{"formula": "NaRbHI", "sg": "P4mm", "case": "Te_I defect, 25% Te-doped", "xc": "GGA-PBE", "lattice constant a [Å]": 4.303, "lattice constant c [Å]": 7.496, "mean distance from the doped site to its 4 nearest neighbours [Å]": 3.204, "change in volume per atom [%]": -0.786}
{"formula": "VTiP₂Te₆", "sg": "C2", "case": "Se_P defect, 16.7% Se-doped", "xc": "rVV10", "lattice constant a [Å]": 7.357, "lattice constant b [Å]": 11.57, "lattice constant c [Å]": 7.406, "mean distance from the doped site to its nearest neighbour [Å]": 2.387, "change in volume per atom [%]": 0.968}
{"formula": "fergusonite lanthanum niobate", "xc": "GGA-PBEsol", "lattice constant a [Å]": 7.591, "lattice constant b [Å]": 11.49, "lattice constant c [Å]": 5.368, "experimental value": "a = 5.558, b = 11.529, c = 5.201 Å (monoclinic fergusonite, 300 K, I2/a setting, powder XRD, on the paper's own axes)"}
{"formula": "Ga₃Ta", "sg": "I4/mmm", "xc": "GGA-PBE", "lattice constant a [Å]": 3.839, "lattice constant c [Å]": 8.764, "density [g/cm³]": 10.03, "mean distance to the nearest neighbour [Å]": 2.715, "shortest distance between two atoms [Å]": 2.715, "experimental value": "a = 3.79, c = 8.94 Å (diffraction)"}
{"formula": "Ni₃CoSi₄", "sg": "Pm", "xc": "GGA-PBEsol", "lattice constant a [Å]": 5.118, "lattice constant b [Å]": 3.262, "lattice constant c [Å]": 5.611}
{"formula": "Ga2AlAs3", "sg": "I-4m2", "case": "under +1% of biaxial strain in the (001) plane", "xc": "GGA-PBE", "lattice constant a [Å]": 4.107, "lattice constant c [Å]": 17.11}
{"formula": "Pt₇Li", "sg": "Fm3̄m", "xc": "GGA-PBEsol", "lattice constant a [Å]": 7.747, "experimental value": "a = 7.725 Å (diffraction)"}
{"formula": "2H-gallium arsenide", "case": "Fe_Ga defect, 12.5% Fe-doped", "xc": "GGA-PBEsol", "lattice constant a [Å]": 3.958, "lattice constant c [Å]": 6.575, "mean distance from the doped site to its 4 nearest neighbours [Å]": 2.344, "change in volume per atom [%]": -1.567}
{"formula": "ordered Sc₀.₅In₀.₂₅Al₀.₂₅N", "sg": "P2/m", "case": "Sr_Sc defect (site 1 of 2), biaxially strained by -0.5% in the ordered crystal's own (001) plane, 1 out of 8", "xc": "LDA", "lattice constant a [Å]": 5.281, "lattice constant b [Å]": 3.118, "lattice constant c [Å]": 5.511, "mean distance from the doped site to its 6 nearest neighbours [Å]": 2.310, "change in volume per atom [%]": 1.649}
{"formula": "ZrInCN", "sg": "P4/mmm", "xc": "GGA-PBE", "lattice constant a [Å]": 3.271, "lattice constant c [Å]": 4.948, "density [g/cm³]": 7.276, "mean distance to the nearest neighbour [Å]": 2.313, "shortest distance between two atoms [Å]": 2.313}
{"formula": "rock-salt TaC", "sg": "Fm-3m", "case": "N substituting for C, 1 in 16", "xc": "GGA-PBEsol", "lattice constant a [Å]": 4.436, "mean distance from the doped site to its 6 nearest neighbours [Å]": 2.276, "change in volume per atom [%]": -0.187}
{"formula": "PtSTe", "case": "sheet", "xc": "GGA-PBE", "lattice constant a [Å]": 3.808, "mean distance to the nearest neighbour [Å]": 2.543, "height between the outermost atoms [Å]": 2.632, "mean distance from Te to its 3 nearest neighbours [Å]": 2.632}
{"formula": "B₂AlAsSb₂", "sg": "P3m1", "case": "Sn_Sb defect (4-fold site), 1 of 8 replaced", "xc": "GGA-PBEsol", "lattice constant a [Å]": 3.779, "lattice constant c [Å]": 9.520, "mean distance from the doped site to its 4 nearest neighbours [Å]": 2.305, "change in volume per atom [%]": -0.265}
{"formula": "Ga₃In₃P₅As", "sg": "P1", "xc": "GGA-PBE", "lattice constant a [Å]": 4.068, "lattice constant b [Å]": 7.062, "lattice constant c [Å]": 10.80, "density [g/cm³]": 4.522, "mean distance to the nearest neighbour [Å]": 2.445, "mean distance from Ga to its 4 nearest neighbours [Å]": 2.424}
{"formula": "VWS₂Se₂", "sg": "P6̄m2", "xc": "PBE+D3(BJ)", "lattice constant a [Å]": 3.207, "lattice constant c [Å]": 12.30}
{"formula": "ordered Ga₀.₅Al₀.₅As", "sg": "Cm", "xc": "GGA-PBEsol", "lattice constant a [Å]": 13.34, "lattice constant b [Å]": 4.024, "lattice constant c [Å]": 6.962, "density [g/cm³]": 4.450, "mean distance to the nearest neighbour [Å]": 2.461, "β of the conventional cell [°]": 100.1}
{"formula": "In₆P₄SbAs", "sg": "P2", "xc": "r²SCAN", "lattice constant a [Å]": 6.050, "lattice constant b [Å]": 6.052, "lattice constant c [Å]": 9.547}
{"formula": "LiInO", "sg": "P4/mmm", "case": "Mg_Li defect, (001) biaxial strain ε_∥ = -1.5% (ordered-cell indexing), 12.5% Mg", "xc": "GGA-PBEsol", "lattice constant a [Å]": 2.938, "lattice constant c [Å]": 4.566, "mean distance from the doped site to its 4 nearest neighbours [Å]": 2.031, "change in volume per atom [%]": 2.335}
{"formula": "Ga₂AsN", "sg": "P4̄m2", "xc": "GGA-PBEsol", "lattice constant a [Å]": 3.598, "lattice constant c [Å]": 5.069}
{"formula": "Heusler AlAu₂Mn", "xc": "GGA-PBE", "lattice constant a [Å]": 6.401, "density [g/cm³]": 12.05, "mean distance to the nearest neighbour [Å]": 2.772, "shortest distance between two atoms [Å]": 2.772, "experimental value": "a = 6.358 Å (Cu2AlMn type (L21))"}
{"formula": "Ti₂CO₂", "sg": "I4̄m2", "case": "P_C defect, 1 of 5 replaced", "xc": "PBE+D3(BJ)", "lattice constant a [Å]": 3.302, "lattice constant c [Å]": 11.49, "mean distance from the doped site to its 4 nearest neighbours [Å]": 2.502, "change in volume per atom [%]": -0.199}
{"formula": "tantalum diselenide", "case": "Bi_Se defect in a sheet, 1 of 24 replaced", "xc": "GGA-PBE", "lattice constant a [Å]": 3.454, "height between the outermost atoms [Å]": 4.056, "mean distance from the doped site to its 3 nearest neighbours [Å]": 3.047, "change in area per atom [%]": -0.911}
{"formula": "ordered Ge₁.₅Si₁.₅N₄", "sg": "Cc", "xc": "GGA-PBE", "lattice constant a [Å]": 8.079, "lattice constant b [Å]": 13.98, "lattice constant c [Å]": 5.846, "β of the conventional cell [°]": 90.67}
{"formula": "PtBaSb", "sg": "P6̄m2", "xc": "r²SCAN", "lattice constant a [Å]": 4.568, "lattice constant c [Å]": 4.956, "experimental value": "a = 4.535, c = 4.884 Å"}